DFT results

In experiments on PtGe (Pnma), the formation enthalpy is -91 kJ/mol (by direct synthesis calorimetry). When PtGe (#198) is calculated with r2SCAN, the formation energy from the elements is -0.27 eV atom⁻¹.
When Hf2MoC3 (#164) is calculated with LAK (remark: doubtful: it includes the strain energy of another functional's geometry), the formation energy from the elements is -0.70 eV atom⁻¹.
We ran LDA on CuAu2AgIn (P3m1) (remark: doubtful: it includes the strain energy of another functional's geometry) and found that its formation energy from the elements is 0.01 eV atom⁻¹.
When HfZrInN (#164) is calculated with MACE-MPA-0 (machine-learned potential), the formation energy from the elements is -1.06 eV atom⁻¹.
When Y4AgCd (#123) is calculated with r2SCAN, the formation energy from the elements is -0.21 eV atom⁻¹.
We ran LDA on Ba3BiO (#221) and found that its formation energy from the elements is -1.67 eV atom⁻¹.
We ran LDA on Cs4NaLi3Se4 (#121) and found that its formation energy from the elements is -1.36 eV atom⁻¹.
We ran PET-OMAD-S (machine-learned potential) on BeHgS2 (#160) and found that its formation energy from the elements is -0.52 eV atom⁻¹.
When full-Heusler MnRh2Si is calculated with HSE06, the formation energy from the elements is -0.92 eV atom⁻¹.
When TiSn3S5Se3 (#160) is calculated with optB88-vdW (remark: doubtful: it includes the strain energy of another functional's geometry), the formation energy from the elements is -0.64 eV atom⁻¹.
We ran r2SCAN on Ge4Si3C (P3m1) and found that its formation energy from the elements is 0.33 eV atom⁻¹.
We ran r²SCAN+SOC on Ta4N3 (#139) and found that its formation energy from the elements is -1.05 eV atom⁻¹.
We ran r2SCAN on Ga2BN2Sb (#8) and found that its formation energy from the elements is -0.25 eV atom⁻¹.
When C4Ge3Si3 (Imm2) is calculated with PBEsol, the formation energy from the elements is 0.43 eV atom⁻¹.
When Ca2ScAg3 (#123) is calculated with PET-OMat-S (machine-learned potential), the formation energy from the elements is -0.30 eV atom⁻¹.
When ordered Ga0.75Al0.25 (#221) is calculated with rSCAN, the formation energy from the elements is 0.12 eV atom⁻¹.
When Au4In3 (#139) is calculated with HSE06, the formation energy from the elements is -0.16 eV atom⁻¹.
We ran r²SCAN+rVV10+SOC on Mg2Zn3S4Te (#160) and found that its formation energy from the elements is -1.08 eV atom⁻¹.
We ran SCAN+rVV10 on Hf2TaCN (#160) (remark: doubtful: it includes the strain energy of another functional's geometry) and found that its formation energy from the elements is -1.16 eV atom⁻¹.
When Sr5Se3STe (Cm) is calculated with BEEF-vdW, the formation energy from the elements is -2.08 eV atom⁻¹.
We ran GAM on KBaTa2O6 (#225) and found that its formation energy from the elements is -2.37 eV atom⁻¹.
We ran HSE06 on La2YInN (P4/mmm) (remark: doubtful: it includes the strain energy of another functional's geometry) and found that its formation energy from the elements is -1.02 eV atom⁻¹.
We ran SCAN+rVV10 on CaRhGeSi2 (#107) and found that its formation energy from the elements is -0.67 eV atom⁻¹.
We ran SevenNet-l3i5 (machine-learned potential) on InGaNAs (#6) and found that its formation energy from the elements is 0.03 eV atom⁻¹.
When Sn2HfSiO8 (C2/m) is calculated with PBEsol, the formation energy from the elements is -2.42 eV atom⁻¹.
We ran PET-OMat-S (machine-learned potential) on Mo2RhCo (Pmmm) and found that its formation energy from the elements is -0.06 eV atom⁻¹.
When CaPd2Zn2 (#139) is calculated with r2SCAN, the formation energy from the elements is -0.56 eV atom⁻¹.
We ran LDA on MgLa2 (#123) (remark: doubtful: it includes the strain energy of another functional's geometry) and found that its formation energy from the elements is -0.05 eV atom⁻¹.
When Ge2PtSe6 (#12) is calculated with r²SCAN+rVV10, the formation energy from the elements is -0.31 eV atom⁻¹.
When Ni2AuAl (#123) is calculated with HSE06, the formation energy from the elements is -0.37 eV atom⁻¹.
We ran r2SCAN on Cd2Zn2SeTe3 (P3m1) and found that its formation energy from the elements is -0.57 eV atom⁻¹.
We ran SCAN on TiHf3SSe7 (#156) (remark: doubtful: it includes the strain energy of another functional's geometry) and found that its formation energy from the elements is -1.46 eV atom⁻¹.